Simulation summary

In the lab, MgO (Fm-3m) shows an ionisation energy of 9.1 eV (UPS).
Task: estimate the DFT (LDA) result for the (001) surface of MgO (space group Fm-3m) (17.0 Å film).
Answer: ionization energy 5.5 eV

As measured, SnO2 (rutile, P42/mnm) has an ionisation energy of 8.5 eV.
Q: What does DFT (r2SCAN) give for the (0001) facet of tin(IV) oxide (space group No. 152) (10.4 Å film)?
A: The ionization energy is 7.7 eV.

Q: What does DFT (r2SCAN) give for N on the O site (N_O) (next to 2 Al and 2 Y) in yttrium monoaluminate (space group No. 155) (8.33% N)?
A: The lattice constant a is 5.362 Å, the lattice constant c is 13.86 Å, the mean distance from the doped site to its 4 nearest neighbours is 2.105 Å and the change in volume per atom is 1.161 %.

When AlAs (F-43m) is measured, the ionisation energy is 6 eV.
Task: estimate the DFT (PBEsol) result for the (110) surface of zinc-blende AlAs (space group F-43m) (4.0 Å film).
Answer: ionization energy 5.7 eV

Q: What does PET-OMat-S+D3(BJ) (machine-learned potential) give for Sb on the Te site (Sb_Te) in Mo1 Se1 Te1 (space group No. 187) (1 in 8)?
A: The substitution energy is 0.8 eV.

Measurements on bulk NaI (Fm-3m) find a band gap of 5.8 eV.
Task: estimate the DFT (PBEsol) result for the (110) surface of NaI (space group Fm-3m) (4.5 Å film).
Answer: computed band gap 3.5 eV

Task: estimate the PET-OMat-S (machine-learned potential) result for Ge1 Si2 Sn5 (space group No. 121).
Answer: bulk modulus 44 GPa

Task: estimate the DFT (PBEsol) result for Ge on the P site (Ge_P) (5-fold site) in silver diphosphide (space group No. 14) (1 in 16).
Answer: substitution energy 0.5 eV

Task: estimate the DFT (PBEsol) result for the (110) facet of iridium cobalt cadmium silicide IrCoCdSi (space group No. 99) (8.0 Å film).
Answer: magnetic moment 0.2 μB per atom

Q: What does DFT (PBEsol) give for a neutral Zr-on-Nb antisite in ZrNbN2 (space group P3m1) (36-atom cell, from the pure elements)?
A: The formation energy is -1.1 eV.

Task: estimate the DFT (PBE) result for a neutral Zn-on-Cd antisite (site 2 of 2) in Cd2Zn3S4Se (space group Cm) (30-atom cell, from the pure elements).
Answer: formation energy -0.4 eV

Task: estimate the GFN1-xTB (tight binding) result for zinc-blende AlP (space group F-43m).
Answer: volume 21 Å³ per atom